First-principles data

Within PBEsol, rhombohedral YGaH$_{6}$ (R$\bar{3}$m) is found to have a volume of 8.3 Å³ per atom.
cubic HfRhBi (F$\bar{4}$3m) was studied in PBEsol, where its volume equals 21.2 Å³ per atom.
triclinic ordered AuSn$_{0.5}$Ge$_{0.5}$As (P1) was studied in PBEsol, where its volume equals 22.8 Å³ per atom.
Within PBEsol, In3P2Sb (Cm) is found to have a volume of 28.2 Å³ per atom.
Within r2SCAN, tetragonal CsNaMnTe$_{2}$ (I$\bar{4}$m2) is found to have a volume of 36.0 Å³ per atom.
Within rSCAN, L12 Fe$_{3}$Ga is found to have a volume of 12.0 Å³ per atom. As measured, it has a volume of 12.67 Å³/atom (diffraction).
orthorhombic V$_{5}$Ni (Cmmm) was studied in HSE06, where its volume equals 12.5 Å³ per atom.
Within r2SCAN+rVV10, rhombohedral GaScSeTe$_{2}$ (R$\bar{3}$m) is found to have a volume of 26.9 Å³ per atom.
Within HSE06, hexagonal RbScO$_{2}$ (P6$_{3}$/mmc) is found to have a volume of 14.6 Å³ per atom. Measurements on RbScO2 (P63/mmc) find a volume of 14.63 Å³/atom (diffraction).
Within PBEsol, tetragonal Zr$_{6}$Zn$_{4}$InSn (I4/mmm) is found to have a volume of 18.9 Å³ per atom.
Within PBEsol, trigonal Zn$_{3}$Cd$_{3}$Se$_{2}$Te$_{4}$ (P3m1) is found to have a volume of 29.0 Å³ per atom.
Within PET-OMat-S (machine-learned potential), ScZr2N3 (C2/m) is found to have a volume of 11.9 Å³ per atom.